InNbS3 (P21/m), at the lattice parameters of AuNbS3 by rev-vdW-DF2 -> near-Fermi-level density of states (DOS, window half-width ≈ 0.2 eV) 0.311 states/eV per atom
stannite copper cadmium germanium selenide, biaxially strained by +2% in the (001) plane by PBEsol+D3(BJ) -> computed bandgap energy 0.00 eV; vs observed: unstrained Cu2CdGeSe4 (I-42m): band gap 1.29 eV (300 K)
cubic quadruple perovskite SrMn7O12, biaxially strained by -3% in the (001) plane by LDA -> net magnetization 1.29 μ_B/atom
B20 manganese silicide (P213) by r²SCAN+rVV10 -> near-Fermi-level density of states (DOS, window half-width ≈ 0.2 eV) 0.284 states/eV per atom, spin polarization around the Fermi energy -48.52 %, largest on-site spin moment 2.241 μB; vs observed: ordered moment 0.4 μB (cubic B20, for Mn, 0 K)
CdPd5Zn2 (P42/mmc) by r2SCAN -> ΔHf -0.43 eV per atom
PdNi4Cu4In3 (P3m1), 9 GPa by HSE06 -> near-Fermi-level density of states (DOS, window half-width ≈ 0.4 eV) 0.325 states/eV per atom
SrO2 (strontium dioxide) (I4/mmm) by r²SCANh -> computed lowest direct bandgap 4.302 eV
CsCl-type CsBr (Pm-3m), -2.4% biaxial strain in the (110) plane by r2SCAN (remark: doubtful) -> mh* (harmonic average over directions) 1.185 m_e
Li4NpO5 (I4/m) by PBEsol -> single-crystal elastic constant C44 64.18 GPa, largest on-site spin moment 0.907 μB, Poisson's ratio νH in the Hill approximation 0.233, polycrystalline longitudinal sound velocity 5.294 km s⁻¹, aggregate shear-wave velocity VS 3.123 km s⁻¹, θD^el 483.0 K
Co2ZrSi2 (I4/mmm), -3% uniaxial strain along [100] by HSE12s -> near-Fermi-level density of states (DOS, window half-width ≈ 0.2 eV) 0.278 states/eV per atom
Li (elemental lithium) (I4/mmm) by PET-OMat-S (machine-learned potential) (remark: doubtful) -> volume per atom 20.1 Å³/atom; vs observed: Li (Im-3m): volume 21.63 Å³/atom (293 K, diffraction)
ordered In0.2Ga0.8N (Cm) by revPBE0 -> computed bandgap energy 2.95 eV; vs observed: In0.2Ga0.8N (alloy, P63mc): band gap 2.58 eV (film, 51 nm, band-edge photoluminescence peak)
MnTe3 (P21/m) by HSE06 -> computed bandgap energy 0.00 eV
TiIn2AlO6 (R3) by LDA (remark: doubtful: it includes the strain energy of another functional's geometry) -> ΔHf -2.57 eV per atom
MgCd2Hg2Se5 (I-4m2) by HSE06 -> computed bandgap energy 0.96 eV
AlTaN2O (P4mm), 10 GPa by HSE12s+SOC -> electron effective mass m* 0.53 m_e